We ran DFT (r2SCAN) on rhombohedral BeZnSeTe [R3m, No. 160] and found that its calculated lowest direct bandgap is 1.946 eV. We ran hybrid DFT (HSE06) on tetragonal BeAg2GeS4 [I-42m, No. 121] (same cell size and shape as BeAg2SnS4) and found that its calculated lowest direct bandgap is 1.700 eV. We ran GLLB-SC on monoclinic Mg2BeHgZn2Te6 [C2, No. 5] (shear strain of +4.5% between the [100] and [010] directions) and found that its calculated lowest direct bandgap is 1.932 eV. We ran MS2 on trigonal ordered LiSe0.75S0.25 [P3m1, No. 156] and found that its calculated lowest direct bandgap is 0.873 eV. As measured, unstrained Ba2ScTaO6 (Fm-3m) has a band gap of 4.66 eV (powder, diffuse reflectance). We ran PBEsol0+SOC on tetragonal Ba2ScTaO6 [I4/m, No. 87] (same cell size and shape as Sr2ScTaO6) and found that its calculated lowest direct bandgap is 5.395 eV. In the lab, unstrained SiC (cubic, F-43m) shows a smallest direct gap of 6.0 eV (300 K). We ran DFT (r2SCAN) on 4H-SiC ((10-10) in-plane biaxial strain of -0.5%) and found that its calculated lowest direct bandgap is 3.777 eV. When rhombohedral Cu2TiBr6 [R-3, No. 148] is calculated with DFT (LDA), the calculated lowest direct bandgap is 0.673 eV. We ran HSE03 on K3Na6As2P [Immm] (+3% biaxial strain in the (010) plane) and found that its calculated lowest direct bandgap is 0.934 eV, its E_strain is 5.583 meV per atom and its average in-plane stress (tensile positive) is 1.167 GPa. We ran hybrid DFT (HSE06) on double perovskite Sr2AlNbO6 and found that its calculated lowest direct bandgap is 4.514 eV. We ran hybrid DFT (HSE06) on rhombohedral ordered PbS0.25Te0.75 [R3m, No. 160] and found that its calculated lowest direct bandgap is 1.571 eV. When rhombohedral CuGePS [R3m, No. 160] (shear strain of +3.38% between the [1-100] and [11-20] directions) is calculated with hybrid DFT (HSE06) (remark: doubtful), the calculated lowest direct bandgap is 0.576 eV. When PdP2O6 [Pmna] (+3% uniaxial strain along [100], other dimensions held) is calculated with r2SCANh, the calculated lowest direct bandgap is 3.178 eV. When triclinic Ga3Bi3Te4Se2 [P-1, No. 2] is calculated with hybrid DFT (HSE06), the calculated lowest direct bandgap is 0.278 eV. When tetragonal NaAlHfO4 [I-4, No. 82] (same cell size and shape as NaAlVO4) is calculated with DFT (r2SCAN), the calculated lowest direct bandgap is 5.301 eV. When trigonal CdZn2O3 [P3m1, No. 156] is calculated with hybrid DFT (HSE06), the calculated lowest direct bandgap is 1.440 eV. When α-Ge3N4 is calculated with HSEsol, the calculated lowest direct bandgap is 3.829 eV. We ran DFT (r2SCAN) on CaZrPbO5 [P-1] (-1.2% uniaxial strain along [100]) and found that its calculated lowest direct bandgap is 2.140 eV. When monoclinic ZrSnPtSe6 [Cm, No. 8] is calculated with rVV10, the calculated lowest direct bandgap is 0.692 eV. We ran hybrid DFT (HSE06) on Sc2InAlN4 [P3m1] (on the lattice of Sc2GaAlN4) and found that its calculated lowest direct bandgap is 3.176 eV. Experimentally, ZnS (8H, P63mc) at ambient pressure has a band gap of 3.83 eV. We ran DFT-PBEsol on 8H-ZnS [P63mc, No. 186] (pressurized to 12 GPa) and found that its calculated lowest direct bandgap is 2.621 eV. We ran DFT (r2SCAN) on tetragonal ordered Cs0.5Rb0.5NaS [P4mm, No. 99] and found that its calculated lowest direct bandgap is 3.068 eV. We ran hybrid DFT (HSE06) on monoclinic ordered Ba2ZnSb1.5P0.5 [Cm, No. 8] and found that its calculated lowest direct bandgap is 1.073 eV. When rhombohedral ordered AlP0.5As0.5 [R3m, No. 160] ((0001) in-plane biaxial strain of +1.5%) is calculated with DFT-PBEsol, the calculated lowest direct bandgap is 1.907 eV. We ran TASK on TlInMo2O8 [P-3m1] and found that its calculated lowest direct bandgap is 5.277 eV.